Calculated properties

V2CSn MAX phase (space group P63/mmc); DFT-r2SCAN; enthalpy of formation: -0.41 eV per atom
Pb₂SeTe(1 0 0) slab (space group P4/nmm), 8.9 Å thick; DFT-HSE06; theoretical direct band gap: 1.457 eV [expt.: bulk PbSe0.5Te0.5 (alloy, Fm-3m): band gap = 0.3 eV (300 K, optical gap)]
potassium hafnium hydride (K₂HfH₆) (space group P6̄2m), rubidium replacing potassium, 16.7% Rb doping; DFT-HSE06; lattice constant a: 6.394 Å; unit-cell edge length c: 3.276 Å; ⟨dNN⟩ (dopant site, 9-fold coordination): 2.766 Å; change in cell volume per atom: 1.878 %
La₂Ir₂Pt₄Zn intermetallic (space group C2/m); DFT-PBEsol; enthalpy of formation: -0.58 eV per atom
titanium iron germanide (Ti₆FeGe₂) (space group P6̄2m), neutral titanium vacancy (13-fold site), relative to the pure elements, supercell of 27 atoms; DFT-HSE06 (remark: doubtful: it includes the strain energy of another functional's geometry); formation energy E_f: 2.83 eV
lanthanum iridium hydride (LaIrH₆) (space group R3̄m), cerium replacing lanthanum, 1-in-4 replacement; DFT-PBEsol (remark: doubtful); total spin magnetic moment of the cell: 1 Bohr magnetons; maximum site-projected spin moment: 0.935 Bohr magnetons
Ag₇In₆ intermetallic (space group R3̄m), (101̄1)-oriented surface, 14.4 Å thick; HSE12; work function Φ: 4.15 eV
Pd3AuZn4 (space group P4/mmm), (110) surface, 4.1 Å film; vdW-DF2 (remark: doubtful: it includes the strain energy of another functional's geometry); surface energy σ: 0.81 J m⁻²
cesium scandium fluoride (CsSc₂F₇) (space group Cmmm), neutral fluorine vacancy (site 2 of 3), relative to the pure elements, supercell of 30 atoms; DFT-PBEsol; formation energy E_f: 6.56 eV
titanium gold gallium carbide (Ti₄AuGaC₂) (space group P6̄m2), (112̄0)-oriented surface, 7.6 Å thick; r2SCAN+SOC; work function Φ: 3.44 eV
barium lutetium bismuth oxide (Ba₂LuBiO₆) (space group C2/m), neutral oxygen vacancy (4-fold site), cell size N_atoms = 30; DFT-HSE06 (remark: doubtful: the cell, or its vacuum, may be too small for this result); theoretical largest energy gap near the Fermi level: 2.052 eV; theoretical energy gap between occupied and unoccupied states: 2.052 eV
W₂Cr intermetallic (space group Cmcm), (0 0 1)-oriented surface, 4.3 Å thick; MS-PBEl (remark: doubtful: it includes the strain energy of another functional's geometry); surface energy σ: 3.30 J m⁻²
CdGaBiTe (space group Cm); DFT-PBEsol; density of states within about 0.4 eV of the Fermi energy: 0.069 states/eV per atom; modulus of rigidity (Hill average): 17.76 GPa; Young's modulus (Voigt–Reuss–Hill average): 46.56 GPa; Poisson's ratio (Voigt–Reuss–Hill average): 0.311; polycrystalline P-wave velocity: 3.144 km s⁻¹; aggregate shear-wave velocity VS: 1.647 km s⁻¹
CdHg2S3 (space group Cc), (010) surface, 6.2 Å film; DFT-HSE06; VBM depth below vacuum: 6.12 eV
hafnium zirconium carbide (HfZr₄C₅) (space group I4/mmm), (1 1 0)-oriented surface, 7.0 Å thick; HISS; work function Φ: 3.81 eV
indium gallium aluminum phosphide (InGa₂AlP₄) (space group Pmm2), magnesium replacing indium, 1-in-4 replacement; DFT-HSE06; theoretical largest energy gap near the Fermi level: 2.068 eV; theoretical energy gap between occupied and unoccupied states: 0.000 eV
Hf2TaNbGe2 (space group Immm); PBEsol+DMFT; theoretical band-gap energy: 0.00 eV
calcium zinc oxide (Ca₅ZnO₆) (space group C2/m); HISS; theoretical band-gap energy: 6.11 eV
pyrite-type ruthenium oxide; v2-sregTM; theoretical band-gap energy: 0.00 eV [expt.: RuO2 (phase not stated): band gap = 0 eV (metallic, no gap)]
Hf₂CrRh intermetallic (space group P4/mmm); PBEsol+DMFT; largest paramagnetic-state d-shell local moment at long times: 0.974 Bohr magnetons; largest unscreened (instantaneous) d-shell local moment: 2.193 Bohr magnetons
Zr₈Al₃In intermetallic (space group Imm2); MACE-MPA-0 (machine-learned potential); enthalpy of formation: -0.33 eV per atom
corundum-type titanium sesquioxide, hydrogen replacing oxygen, 4.17% H doping; DFT-PBEsol (remark: doubtful: the average over energy may be far from the value at the Fermi level itself, and can even change the other way); density of states within about 0.4 eV of the Fermi energy: 0.529 states/eV per atom
scandium palladium telluride (Sc₂Pd₈Te) (space group P4/mmm), neutral interstitial hydrogen atom, cell size N_atoms = 33; DFT-HSE06; density of states within about 0.4 eV of the Fermi energy: 0.200 states/eV per atom
Au₂AsPO₈ (space group C2); DFT-PBEsol; enthalpy of formation: -1.09 eV per atom
tin germanide (SnGe₁₃) (space group R3m), neutral germanium vacancy (site 13 of 13), cell size N_atoms = 42; DFT-r2SCAN (remark: doubtful); total spin magnetic moment of the cell: 0.217 Bohr magnetons; maximum site-projected spin moment: 0.028 Bohr magnetons
Sr2Zn3InAl4 (space group P-4m2), neutral Al vacancy (site 2 of 3), 30-atom cell; DFT-PBEsol; density of states within about 0.4 eV of the Fermi energy: 0.380 states/eV per atom
AgGaTe2 (space group P21/c), (010) surface, 8.2 Å film; HISS+SOC; theoretical direct band gap: 2.206 eV [expt.: bulk AgGaTe2 (chalcopyrite, I-42d): band gap = 1.32 eV (298 K, direct)]
Ba2Ge6Te7Se (space group Cm); DFT-r2SCAN; direction-averaged hole mass mh (harmonic mean): 0.189 m0
Ga₅AsNSb₃ (space group Cm); BEEF-vdW (remark: doubtful: it includes the strain energy of another functional's geometry); Ga₅As₂Sb₃–Ga₅N₂Sb₃ mixing energy (Cm endmembers as reference): 0.299 meV per atom
Ba3Ti2InO9 (space group P-3m1), neutral Ba vacancy (site 1 of 2), 30-atom cell; DFT-r2SCAN; density of states within about 0.4 eV of the Fermi energy: 0.287 states/eV per atom; spin polarization near EF: 21.04 %; total spin magnetic moment of the cell: 2.003 Bohr magnetons; maximum site-projected spin moment: 0.823 Bohr magnetons
VFePtPd intermetallic (space group I4̄m2), neutral platinum vacancy, cell size N_atoms = 32; BEEF-vdW (remark: doubtful); density of states within about 0.4 eV of the Fermi energy: 0.964 states/eV per atom; spin polarization near EF: -59.95 %; total spin magnetic moment of the cell: 9.701 Bohr magnetons; maximum site-projected spin moment: 2.769 Bohr magnetons
tetragonal SrTiO3 (space group I4/mcm), V substituting for Sr, 1 in 8; DFT-r2SCAN (remark: doubtful: differences from other cells or methods may come from unequal k-meshes, smearings or other settings); maximum site-projected spin moment: 2.445 Bohr magnetons